With HSE12s, we obtain for a (001)-oriented surface of L-Mg$_{2}$NF (5.0 Å slab) a computed min. direct gap of 2.885 eV.
Calculations on Ta$_{11}$W [Cmmm, orthorhombic] with GGA-PBEsol yield an average volume per atom of 17.5 Å³ per atom.
Calculations on HfZrW2Ag2 [Imma] with GGA-PBEsol yield a computed E$_{g}$ of 0.00 eV.
Calculations on a (001)-oriented surface of NbAu$_{4}$ [I4/mmm, tetragonal] (10.2 Å slab) with r²SCAN yield a work function Φ of 5.04 eV.
Calculations on a (11$\bar{2}$0)-oriented surface of VMoN$_{2}$ [P$\bar{6}$m2, hexagonal] (4.2 Å slab) with HSE yield a computed E$_{g}$ of 0.00 eV.
With PET-OMat-S (machine-learned potential), we obtain for Sc$_{5}$P$_{4}$Se [I4/m, tetragonal] a G$_{Hill}$ of 60.90 GPa, an isotropic Young's modulus in the Voigt–Reuss–Hill (VRH) scheme of 150.2 GPa, a second-order elastic constant C$_{11}$ of 197.8 GPa, a second-order elastic constant C$_{12}$ of 49.06 GPa, a second-order elastic constant C$_{13}$ of 33.35 GPa and a second-order elastic constant C$_{33}$ of 217.3 GPa.
Calculations on MnPd$_{12}$Sb$_{3}$ [P4/mmm, tetragonal] with GGA-PBEsol yield an average DOS within approximately ±0.4 eV of the Fermi level of 0.455 states/eV per atom, a spin polarization near the Fermi level of -1.72 % and a largest local spin magnetic moment μ$_{spin}$ of 4.067 μ_B.
With vdW-DF3-opt2, we obtain for In$_{Si}$ in LaZnSi [P6$_{3}$/mmc, hexagonal] (on 1 of 12 sublattice sites) (remark: doubtful: it includes the strain energy of another functional's geometry) a substitution energy E$_{sub}$ of 1.00 eV.
Calculations on AuCu I with GGA-PBEsol yield an E$_{form}$ of -0.06 eV per atom. In the lab, it shows a formation enthalpy of -18 kJ/mol, or -0.0932 eV per atom (at 320 K, by liquid tin solution calorimetry).
With M05-2X, we obtain for wurtzite InN [P63mc] a computed widest band gap in the vicinity of the Fermi level of 3.518 eV and a computed energy gap between occupied and unoccupied states of 3.518 eV. When it is measured, the band gap is 0.7 eV (wurtzite, 298 K, approximate).
Calculations on a (100)-oriented surface of Ba$_{2}$CdSb$_{2}$ [Cmc2$_{1}$, orthorhombic] (7.3 Å slab) with HSE yield an EA of 2.95 eV.
Calculations on the (010) surface of Fe2Pd6Cu [Fmmm] (10.9 Å film) with optB88-vdW yield an average DOS within approximately ±0.2 eV of the Fermi level of 0.830 states/eV per atom, a spin polarization near the Fermi level of -56.31 % and a largest local spin magnetic moment μ$_{spin}$ of 3.234 μ_B.
Calculations on HfMoN2 [P-6m2] with rSCAN yield an average DOS within approximately ±0.4 eV of the Fermi level of 0.408 states/eV per atom.
Calculations on Pt2TeSCl4 [P1] with rev-vdW-DF2 yield an E$_{form}$ of -0.51 eV per atom.
With LDA, we obtain for alpha-gallium(III) oxide an average volume per atom of 9.7 Å³ per atom. In the lab, Ga2O3 (C2/m) shows a volume of 10.44 Å³/atom (273 K, diffraction).
With HSE, we obtain for a (101)-oriented surface of Nb$_{5}$W$_{4}$Al [P4/mmm, tetragonal] (12.7 Å slab) an average DOS within approximately ±0.2 eV of the Fermi level of 0.672 states/eV per atom.
Calculations on BaSr [P-3m1] with HSE yield an average DOS within approximately ±0.2 eV of the Fermi level of 1.273 states/eV per atom and a mean Fermi velocity ⟨v$_{F}$⟩ of 2.486 10⁵ m/s.
With r²SCAN, we obtain for Va$_{Se}^{0}$ (next to 1 Cd and 3 Mg) in ordered Mg$_{0.5}$Cd$_{0.5}$Se$_{0.75}$Te$_{0.25}$ [Cm, monoclinic] (32-site supercell, all Δμ = 0 relative to the elemental phases) a formation energy of 3.98 eV.
With MS-B86bl, we obtain for a (101)-oriented surface of SrCa$_{2}$Au$_{3}$ [P4/mmm, tetragonal] (6.9 Å slab) a work function Φ of 2.97 eV.
With r²SCAN, we obtain for CdHg6Te7 [Cm] a unit-cell edge length a of 15.42 Å, a lattice parameter b of 4.655 Å and a cell parameter along the c axis of 13.91 Å.
Calculations on Va$_{Y}^{0}$ in yttrium tantalate [Pmn2$_{1}$, orthorhombic] (24-atom supercell) with GGA-PBEsol (remark: doubtful) yield a computed widest band gap in the vicinity of the Fermi level of 2.560 eV. In the lab, YTaO4 (phase not stated) shows an optical gap of 5.1 eV (undoped, absorption and luminescence spectra).
Calculations on Va$_{Ge}^{0}$ (site 7 of 11) in ordered Sn$_{0.0625}$Ge$_{0.6875}$Si$_{0.25}$ [P1, triclinic] (32-atom supercell) with r²SCAN yield a mean radial displacement of the defect's first coordination shell (positive outward) of -0.077 Å and a maximum host-atom displacement of 0.370 Å.
With GGA-PBEsol, we obtain for a (110) slab of Ti$_{2}$TaIr (thickness ~9 Å, Rh replacing the outermost Ir atoms) a work function Φ of 4.31 eV.
With MACE-MPA-0 (machine-learned potential), we obtain for Sb$_{S}$ in Rb$_{2}$TaSCl$_{5}$ [I4mm, tetragonal] (on 1 of 4 sublattice sites) a substitution energy E$_{sub}$ of 3.19 eV.